Calculated properties

* Co2Cu2Al in I4/mmm, (001) surface, 21.3 Å film: BEEF-vdW (remark: doubtful: it includes the strain energy of another functional's geometry) surface formation energy 1.44 J/m2
* O3PtSr in R-3, (11-20) facet, 11.1 Å film: DFT-r2SCAN mean NN distance 2.070 Å, vertical distance between the film's topmost and bottommost nuclei 10.36 Å, minimum nearest-neighbour distance 1.882 Å
* elpasolite AgBiBr6Cs2: DFT-r2SCAN a-axis length 11.34 Å, ρ 4.838 g/cm³, mean NN distance 3.056 Å, average distance from Br to its 2 nearest neighbors 2.835 Å; vs experiment: a = 11.278 Å (cubic double perovskite, 300 K, neutron powder diffraction)
* O6PtSrW in P312, neutral F in an interstitial position, 27-atom cell: optB86b-vdW computed E_gap (HOMO-LUMO) 0.405 eV
* In3Ni2 in P-3m1, Sb substitutional on Ni, 1 in 12: DFT-HSE06 mean density of states in a window of roughly ±0.4 eV centred on E_F 0.212 states/eV per atom
* AlBTa in Cmcm, (1 0 0) facet, 9.9 Å film: r2SCAN+SOC (remark: doubtful: it includes the strain energy of another functional's geometry) surface formation energy 3.03 J/m2
* Al5Ga in P-6m2, (11-20) facet, 8.5 Å film: DFT-PBEsol workfunction 4.06 eV
* CsInP2Zn in C2/m, (1 1 0) facet, 11.9 Å film: r2SCAN+D3(BJ)-ATM computed band-gap energy 1.00 eV
* AgAsBaTe3 in P21/m, (1 1 0) facet, 3.9 Å film: TM EA 3.53 eV
* HfMoN3Zr in P63mc, neutral Mo-on-Zr antisite, 48-atom cell: DFT-HSE06 mean density of states in a window of roughly ±0.4 eV centred on E_F 0.386 states/eV per atom
* HfPtSe2Te2 in P-3m1, neutral Se-on-Hf antisite, 24-atom cell, from the pure elements: OFR2 (remark: doubtful: it includes the strain energy of another functional's geometry) formation enthalpy 3.82 eV
* AlCuPt2 in P4/mmm, neutral Al-on-Pt antisite, 32-atom cell, from the pure elements: MACE-MPA-0 (machine-learned potential) formation enthalpy 0.55 eV